formula & symmetry & case & functional & remark & theoretical band gap Eg [eV] & experimental value \\
\hline
Ta₂Ti₂Ru & No. 139 & - & HSE06 hybrid DFT & - & 0.00 & - \\
BSe & No. 166 & -0.8% biaxial strain in the (0001) plane & DD-r2SCANH & doubtful: the cell may not be fully relaxed & 2.90 & - \\
V3FeO6 & R3 & - & HSE03 & doubtful & 1.32 & - \\
Cd₂I₃Cl₃ & No. 5 & - & sX-LDA & - & 2.92 & - \\
Ca3V2O8 & C2/m & - & r2SCAN0 & - & 6.36 & Ca3V2O8 (R3c): optical gap 3.5 eV (fundamental absorption boundary, optical absorption) \\
GaAl4N2P3 & I-4m2 & -1.2% biaxial strain in the (001) plane & DFT-LDA & - & 0.00 & - \\
chalcopyrite CuGaTe2 & I-42d & +2% uniaxial strain along [100] & HISS+SOC & - & 1.51 & unstrained CuGaTe2 (I-42d): band gap 1.2 eV \\
Y₂ZrScSn₄ & No. 8 & - & r2SCAN meta-GGA & - & 0.00 & - \\
MgTiGa₂ & No. 123 & +1.6% uniaxial strain along [001] & mTASK & - & 0.00 & - \\
HfRuTe & No. 216 & - & HSE06 hybrid DFT & - & 0.79 & - \\
cubic antiperovskite Ni₃InC & - & - & PBEsol+DMFT & - & 0.00 & - \\
AlGa₃P₄ & No. 156 & +1.8% shear strain between [0001] and [1-100] & HSE06 hybrid DFT & - & 2.14 & - \\
rutile SnO2 & P42/mnm & - & RS-DDH & - & 3.21 & band gap 3.6 eV (n-type) \\
NaMoCl₆ & No. 148 & +3% uniaxial strain along [0001] & r2SCAN meta-GGA & - & 0.00 & - \\
Ta₃Pd₂Zn & No. 99 & - & optB86b-vdW & - & 0.00 & - \\
TiCuZnGa & Pmmm & - & HSE06 hybrid DFT & - & 0.00 & - \\
CsBaBr₃ & No. 167 & - & r2SCAN+rVV10 & - & 4.86 & - \\
Ga3Al2BAs6 & P3m1 & - & GW (G₀W₀@r2SCAN) & - & 0.73 & - \\
CuZn₂InS₄ & No. 121 & on the lattice of CuZn2GaS4 & TM & - & 1.20 & - \\
Cd₂YSbO₆ & No. 146 & - & QSGW & - & 4.56 & - \\
Sn₅C₄Ge & No. 82 & - & DFT (PBEsol) & - & 0.30 & - \\
layered hexagonal MgMoN₂ & - & +1% uniaxial strain along [0001] & HSE06 hybrid DFT & - & 1.37 & - \\
HfSSe & No. 62 & - & DFT-LDA & - & 0.55 & - \\
Al₅Sb₂As₃ & No. 8 & - & HSE06 hybrid DFT & - & 1.59 & - \\
W₂TiSi₂C₅ & No. 156 & - & r2SCAN+SOC & - & 0.00 & - \\
MoTaC₂ & No. 194 & on the lattice of MoVC2 & r2SCAN meta-GGA & - & 0.00 & - \\
CaSc₂In₃ & No. 123 & - & r2SCAN+SOC & - & 0.00 & - \\
Ta₂NbAsP₂ & No. 9 & - & GAM & - & 0.00 & - \\
IrNiCu & No. 107 & at 5 GPa & DFT-LDA & - & 0.00 & - \\
InAl5N4As2 & R3 & +2.4% biaxial strain in the (0001) plane & vdW-DF3-opt2 & - & 0.73 & - \\
Mo₂PtNi & No. 47 & - & HSE06 hybrid DFT & - & 0.00 & - \\
RbGaTe₂ & No. 140 & - & SCAN+rVV10 & - & 1.04 & - \\